Computed values

* Mg5Ga2 (C2/c), (001) surface, 6.8 Å film: r2SCAN meta-GGA work function Φ 3.87 eV
* (10-10)-oriented Ca<sub>3</sub>ZnAl<sub>3</sub>Sn<sub>2</sub> surface (P-62m, hexagonal), t<sub>film</sub> = 6.3 Å: DFT (PBEsol) work function Φ 3.48 eV
* Ag4Al5 (P-1), (100) surface, 8.1 Å film: HSEsol work function Φ 4.15 eV
* (100)-oriented Y<sub>5</sub>AuSe<sub>4</sub> surface (I4/m, tetragonal), t<sub>film</sub> = 13.6 Å: r2SCAN meta-GGA work function Φ 2.76 eV
* IrCu, (100)-oriented slab, around 11 Å thick, {111} surface in the parent cubic setting: HISS work function Φ 4.85 eV
* (110)-oriented Sc<sub>4</sub>TiSb<sub>5</sub> surface (I4/mmm, tetragonal), t<sub>film</sub> = 11.5 Å: HSE06 hybrid DFT work function Φ 4.04 eV
* (100)-oriented ScPd<sub>2</sub>In<sub>7</sub> surface (I4/mmm, tetragonal), t<sub>film</sub> = 6.8 Å: HSE06 hybrid DFT work function Φ 4.21 eV
* (001)-oriented tetragonal iron disilicide surface, t<sub>film</sub> = 20.4 Å: optB88-vdW work function Φ 5.76 eV [experiment: FeSi2 (Cmce): work function 4.7 eV (film, ultraviolet photoelectron spectroscopy)]
* (10-10)-oriented YNi<sub>2</sub>In surface (P6<sub>3</sub>/mmc, hexagonal), t<sub>film</sub> = 3.8 Å: DFT (PBEsol) work function Φ 3.25 eV
* CrFe2Al (P4/mmm), (110) surface, 3.9 Å film: DFT (PBEsol) (remark: doubtful) work function Φ 4.71 eV
* (11-20)-oriented RuCoNi<sub>2</sub> surface (P-6m2, hexagonal), t<sub>film</sub> = 5.1 Å: BEEF-vdW work function Φ 4.70 eV
* (001)-oriented BaIn<sub>4</sub>Bi<sub>2</sub> surface (P4<sub>2</sub>/mnm, tetragonal), t<sub>film</sub> = 8.0 Å: v2-sregTM work function Φ 3.52 eV